Task: estimate the DFT (r2SCAN) result for NiCu [C2/m, No. 12].
Answer: largest spin moment within a sphere 0.48 μB

Task: estimate the DFT (r2SCAN) result for Sc8Fe2Pt [C2/m, No. 12].
Answer: largest spin moment within a sphere 1.94 μB

Q: What does DFT (r2SCAN) give for MnRhIr6 [P4/mmm, No. 123]?
A: The largest spin moment within a sphere is 3.39 μB.

Q: What does DFT (r2SCAN) give for Y2Fe5Al5 [Pmmm, No. 47]?
A: The largest spin moment within a sphere is 2.66 μB.

Q: What does r²SCAN+U give for CmV(PO4)2 [C2, No. 5]?
A: The largest spin moment within a sphere is 6.50 μB.

Task: estimate the DFT (r2SCAN) result for Ti2CrPd9 [P4/mmm, No. 123].
Answer: largest spin moment within a sphere 3.52 μB

Task: estimate the DFT (r2SCAN) result for Mn2Pd3Pt7 [Fmmm, No. 69].
Answer: largest spin moment within a sphere 4.11 μB

Q: What does DFT (r2SCAN) give for Mg14CrCu [P-6m2, No. 187]?
A: The largest spin moment within a sphere is 4.10 μB.

When FeF3 (Fd-3m) is measured, the ordered moment is 3.32 μB (for Fe, by neutron scattering).
Task: estimate the r²SCAN+U result for ReO3-type FeF3 [Pm-3m, No. 221].
Answer: largest spin moment within a sphere 4.08 μB

Task: estimate the r²SCAN+U result for CoGeIrO6 [P-31c].
Answer: largest spin moment within a sphere 2.61 μB and best other order less best altermagnet -70 meV per magnetic atom

Task: estimate the DFT (r2SCAN) result for Li5US5 [C2/m].
Answer: largest spin moment within a sphere 1.17 μB

Task: estimate the r²SCAN+rVV10 result for K3PaU2As6 [C2/m, No. 12].
Answer: largest spin moment within a sphere 1.65 μB